Computed values

FeNi [No. 221] by PBEsol -> net magnetic moment μ 1.7 μB/atom; vs measured: Fe0.5Ni0.5 (alloy, Fm-3m): saturation moment per atom = 1.56 μB (single crystal, 300 K, disordered, volume magnetization)
Ca₃NiO₇Ta [No. 107] by PBE+U -> net magnetic moment μ 0.1 μB/atom
Ni [Fm-3m] by PBEsol -> net magnetic moment μ 0.6 μB/atom; vs measured: saturation moment per atom = 0.6 μB (fcc)
Mn2FeTe3 [R32] by PBEsol -> net magnetic moment μ 1.6 μB/atom
fluorite-type CrH₂ by r2SCAN (remark: not the ground state) -> net magnetic moment μ 1.0 μB/atom
Ge₂LaMn₂ [No. 139], -1.5% biaxial strain in the (001) plane by PBE -> net magnetic moment μ 0.8 μB/atom; vs measured: unstrained Ge2LaMn2 (I4/mmm): saturation moment per atom = 0.62 μB (single crystal, 0 K, magnetization)
Cr₄O₈Pb [No. 166] by PBE+U -> net magnetic moment μ 0.8 μB/atom
Nb3Mo3CoAg [R3] by WC -> net magnetic moment μ 0.2 μB/atom
CuFePt₂ [No. 123] by WC (remark: not the ground state) -> net magnetic moment μ 1.0 μB/atom
CoFe [No. 221], -2% uniaxial strain along [111] by WC -> net magnetic moment μ 2.2 μB/atom; vs measured: unstrained CoFe (Pm-3m): saturation moment per atom = 2.4 μB (nearly complete atomic order)
Cl₂Cr₂OS [No. 25], on the lattice of Cr2OSBr2 by SCAN -> net magnetic moment μ 1.0 μB/atom
La2FeAlO6 [P4/mmm], at 5 GPa by PBE -> net magnetic moment μ 0.2 μB/atom
MoAs2 [Pa-3] by optB88-vdW -> net magnetic moment μ 0.7 μB/atom
KBaNiO3 [Cmce] by PBE+U -> net magnetic moment μ 0.0 μB/atom
TiCr2Sn6 [C222] by WC -> net magnetic moment μ 0.5 μB/atom
AuMnP [No. 189], on the lattice of CuMnP by PBEsol -> net magnetic moment μ 0.4 μB/atom
O₄TaTi [No. 31], on the lattice of TiVO4 by vdW-DF -> net magnetic moment μ 0.1 μB/atom
Ca₂CoGa₃ [No. 69] by PBE -> net magnetic moment μ 0.0 μB/atom
CrFeCoSi [F-43m], at 5 GPa by LDA -> net magnetic moment μ 0.5 μB/atom; vs measured: CrFeCoSi (alloy, Fm-3m) at ambient pressure: saturation moment per atom = 0.705 μB (saturation magnetization)
S₂Se₂VZr [No. 6] by PBE+D3(BJ) -> net magnetic moment μ 0.2 μB/atom
As₂Cr₂I₂V [No. 12], +2.4% uniaxial strain along [001] by PBEsol -> net magnetic moment μ 1.3 μB/atom
perovskite CaCrO₃ by PBE+U -> net magnetic moment μ 0.4 μB/atom
FeS [No. 166] by LDA -> net magnetic moment μ 0.0 μB/atom
Sr2RuTiO6 [P4/mmm], at 8 GPa by LAK -> net magnetic moment μ 0.2 μB/atom
CoPd [No. 166] by PBEsol -> net magnetic moment μ 1.1 μB/atom; vs measured: CoPd (phase not stated): saturation moment per atom = 1.16 μB
RbMnP3O9 [R3] by r2SCAN -> net magnetic moment μ 0.0 μB/atom
Fe₃Li₄MoP₄ [No. 38] by LDA -> net magnetic moment μ 0.2 μB/atom
ZrTiBi2Br2, sheet by revPBE (remark: doubtful) -> net magnetic moment μ 0.1 μB/atom
NbO₈Ti₂V [No. 12], at 6 GPa by PBEsol -> net magnetic moment μ 0.2 μB/atom
LaMg₃Mn₄O₁₂ [No. 204] by r2SCAN -> net magnetic moment μ 0.7 μB/atom
Al₃O₆V [No. 146] by PBE -> net magnetic moment μ 0.2 μB/atom
CoFePt [No. 156] by rSCAN -> net magnetic moment μ 1.7 μB/atom